When orthorhombic ordered Sn0.1Si0.9 (Imm2) is calculated with PBEsol (remark: without LO-TO splitting), the highest zone-center phonon is 498 cm-1.
When rhombohedral ordered CaGa0.5Al0.5 (R3m) is calculated with rVV10 (remark: doubtful: differences from other cells or methods may come from unequal k-meshes, smearings or other settings; without LO-TO splitting), the highest zone-center phonon is 318 cm-1.
When monoclinic KICl (Cm) is calculated with HSE06 (remark: without LO-TO splitting), the highest zone-center phonon is 300 cm-1.
We ran HSE06+D3(BJ) on VF5 (Cc) (at 1 GPa) (remark: without LO-TO splitting) and found that its highest zone-center phonon is 875 cm-1.
We ran rVV10 on CuSn3O4 (Amm2) (remark: without LO-TO splitting) and found that its highest zone-center phonon is 509 cm-1.
When monoclinic TiSe2Br2 (C2/m) (using the ZrSe2Br2 cell parameters) is calculated with r2SCAN+D3(BJ) (remark: without LO-TO splitting), the highest zone-center phonon is 339 cm-1.
We ran HSE06 on tetragonal VMo (P4/nmm) (remark: without LO-TO splitting) and found that its highest zone-center phonon is 337 cm-1.
We ran HSE06 on tetragonal tantalum monosulfide (I41md) (remark: without LO-TO splitting) and found that its highest zone-center phonon is 396 cm-1.
We ran r2SCAN on tetragonal Sr4PbS5 (I4/m) (remark: without LO-TO splitting) and found that its highest zone-center phonon is 225 cm-1.
When monoclinic ordered CdS0.8Se0.2 (Cm) is calculated with SevenNet-0 (machine-learned potential) (remark: without LO-TO splitting), the highest zone-center phonon is 270 cm-1.
When rhombohedral In6BP4As3 (R3m) is calculated with r2SCAN (remark: without LO-TO splitting), the highest zone-center phonon is 621 cm-1.
When Hg2Zn3Se4Te (R3m) (at 2 GPa) is calculated with BEEF-vdW (remark: without LO-TO splitting), the highest zone-center phonon is 221 cm-1.
We ran r2SCAN on tetragonal InPdCu2Sn8 (I4/mmm) (remark: without LO-TO splitting) and found that its highest zone-center phonon is 152 cm-1.
Experimentally, unstrained Ga2S3 (Cc) has a highest zone-centre phonon of 407 cm⁻¹ (powder, Raman scattering). We ran r2SCAN on hexagonal Ga2S3 (P61) (-1% biaxial strain in the (0001) plane) (remark: without LO-TO splitting) and found that its highest zone-center phonon is 408 cm-1.
As measured, PtS2 (P-3m1) has a highest zone-centre phonon of 343 cm⁻¹ (film, Raman). We ran HSE06+D3 on 1T-platinum disulfide (+1.12% [1-100]/[0001] shear strain) (remark: without LO-TO splitting) and found that its highest zone-center phonon is 352 cm-1.
We ran MACE-MPA-0 (machine-learned potential) on tetragonal Ba5In (P4/mmm) (remark: without LO-TO splitting) and found that its highest zone-center phonon is 85 cm-1.
When Pb5S4Te (R-3m) (+1% biaxial strain in the (11-20) plane) is calculated with r2SCAN (remark: without LO-TO splitting), the highest zone-center phonon is 226 cm-1.
When tetragonal YScIn2N4 (P4/mmm) is calculated with LDA (remark: without LO-TO splitting), the highest zone-center phonon is 494 cm-1.
We ran HSE06 on Rb3MoO3F3 (R3) (remark: without LO-TO splitting) and found that its highest zone-center phonon is 937 cm-1.
When TaAg2Cu3 (P4mm) is calculated with EAM (force field) (remark: doubtful: it relaxed to a cell whose proportions differ from the given one's by over 8%; without LO-TO splitting), the highest zone-center phonon is 220 cm-1.
When In4AlAs3Sb2 (R3m) (-0.75% biaxial strain in the (0001) plane) is calculated with PBEsol (remark: without LO-TO splitting), the highest zone-center phonon is 308 cm-1.
When Ca2ZnO3 (P21/m) is calculated with rigid-ion Morse (force field) (remark: without LO-TO splitting), the highest zone-center phonon is 629 cm-1.
We ran r2SCAN on tetragonal Sn3Ge2C (I-4m2) (-1% uniaxial strain parallel to [001]) (remark: without LO-TO splitting) and found that its highest zone-center phonon is 447 cm-1.
When Nb4Cu (Fmmm) is calculated with r2SCAN (remark: without LO-TO splitting), the highest zone-center phonon is 221 cm-1.